Simulation summary

CaCePd2As2 (space group P-3m1, no. 164) by PET-OMat-S (machine-learned potential) -> bulk elastic modulus 78 GPa
Eu2Au4GaGe3 (space group P-4m2) by PBEsol -> cell volume per atom 20 Å3/atom
La2S2Te (space group I4/mmm, no. 139) by PBEsol -> cell volume per atom 29 Å3/atom
Pd2TeSeO6 (space group Cm, no. 8), +2% uniaxial strain along [010] by GW (G0W0@HSE06) -> computed direct band gap 3.129 eV
InGaSSe (space group P63mc) by r²SCAN+D3(BJ) -> cell volume per atom 25 Å3/atom
HfCoGa2 (space group Cmcm, no. 63) by r2SCAN -> cell volume per atom 15 Å3/atom; vs experiment: HfCoGa2 (I4mm): volume = 15.17 Å³/atom (diffraction)
Nb4FeCu3 (space group P4/mmm, no. 123) by PBEsol -> N(E) within ~0.2 eV of E_F 1.013 states/eV per atom, G_Hill 54.77 GPa, Young's modulus (Voigt–Reuss–Hill average) 149.6 GPa, elastic constant C11 250.5 GPa, elastic constant C12 138.5 GPa, elastic constant C13 161.9 GPa
CoNi3GeSi3 (space group R3, no. 146), -1.5% biaxial strain in the (0001) plane by PBEsol -> cell volume per atom 11 Å3/atom
NbAl6 (space group C2/m) by HSE06 -> Debye temperature (elastic) 503.2 K
AmOBr, two-dimensional crystal, +2.25% biaxial strain in its plane by PBEsol+U -> ionization potential (IP) 6.6 eV
PbSO3 (space group P21/m, no. 11) by SevenNet-0 (machine-learned potential) -> cell volume per atom 16 Å3/atom; vs experiment: volume = 14.77 Å³/atom (diffraction)
Sn4C3O (space group R-3m) by vdW-DF-C09 -> N(E) within ~0.2 eV of E_F 0.219 states/eV per atom
W2Mo2Ni (space group P1, no. 1), +0.75% biaxial strain in the (001) plane by r2SCAN -> first-shell W bond distance (max.) 3.228 Å, strain perpendicular to the (001) plane -0.970 %
MoReSe4 (space group P-6m2, no. 187) by rev-vdW-DF2 -> N(E) within ~0.2 eV of E_F 0.593 states/eV per atom, spin polarization ratio near the Fermi energy 9.53 %, maximum spin magnetic moment on a single atom 0.280 μ_B
MgBePbGeAs4 (space group C2) by evGW0@r²SCAN (remark: doubtful) -> computed direct band gap 0.627 eV
KHgF3 (space group Pm-3m) by PBEsol -> computed direct band gap 3.130 eV
BaCoSe2O8 (space group R-3), spins up-up-down by PBEsol -> maximum spin magnetic moment on a single atom 2.468 μ_B, relative energy vs. the run started with all spins parallel 1.920 meV per Co atom
Cu2ZnGeTe4 (space group Ama2) by HSE06 (remark: doubtful: it includes the strain energy of another functional's geometry) -> formation energy per atom -0.2 eV per atom
Mo2As2P (space group Imm2, no. 44), Imm2 order with 10% unlike pairs by MACE-MPA-0 (machine-learned potential) -> cell volume per atom 17 Å3/atom
Te (space group P3121, no. 152), +1.8% shear strain between [11-20] and [1-100] by HSE06 -> computed band gap 0.9 eV; vs experiment: unstrained Te (P3121): band gap = 0.34 eV (300 K)
MgPbSn2Se4 (space group P2/m) by r2SCAN -> shortest Mg–neighbor distance in the first coordination shell 2.844 Å, first-shell Mg bond distance (max.) 2.868 Å
Ga3Te4 (space group C2/m, no. 12) by rMS-RPBEl (remark: doubtful: it includes the strain energy of another functional's geometry) -> formation energy per atom -0.2 eV per atom
Cu3Co4Ni5 (space group Pmm2, no. 25), at 20 GPa by PBEsol -> cell volume per atom 10 Å3/atom
BaMg2Si2O7 (space group C2/c, no. 15) by DD-r²SCANH -> computed direct band gap 8.713 eV
LuSnO (space group P4/nmm, no. 129) by PBEsol+U -> N(E) within ~0.2 eV of E_F 0.198 states/eV per atom
Mn4P2O9 (space group Pnma, no. 62) by PBEsol+U -> maximum spin magnetic moment on a single atom 4.640 μ_B
KInP2S7 (space group C2), at 1 GPa by HSE06 (remark: doubtful) -> direction-averaged hole mass m_h (harmonic mean) 1.221 mₑ
SrV2MoO8 (space group C2/m, no. 12) by MACE-MPA-0 (machine-learned potential) -> cell volume per atom 16 Å3/atom
Fe4IrRhSi2 (space group P-4m2, no. 115) by HSE06 -> computed band gap 0.0 eV
YbLa2O4I (space group P4/mmm, no. 123), +3% biaxial strain in the (001) plane by PBEsol -> cell volume per atom 20 Å3/atom
GaVSe4 (space group P-1) by HSE06 -> maximum spin magnetic moment on a single atom 1.665 μ_B
Ga2Sc3N5 (space group C2/m, no. 12), +1% biaxial strain in the (010) plane by PET-OMat-S (machine-learned potential) -> cell volume per atom 11 Å3/atom